Calculated properties

formula; space group; system; theory; volume [Å³ per atom]; measured
Cu₂In₂Te₃S; C2; -; PBEsol; 27; -
YHBrI; P3̄m1; -; r²SCAN+D3(BJ); 24; -
Ta2Cr3C2N3; P3m1; -; PBEsol; 9; -
LiYbSe2; R-3m; -; PBEsol; 21; -
Ti₃O; P3̄1c; -; SevenNet-l3i5 (machine-learned potential); 14; volume 13.72 Å³/atom (diffraction)
B6As5Sb; Pm; -1% biaxial strain in the (100) plane; GFN1-xTB (tight binding); 13; -
Co2Al3Ni3; Pm; -; PBEsol; 11; -
Ag₂CuS₂; P2₁/c; external pressure of 16 GPa; PET-OMat-S (machine-learned potential); 15; -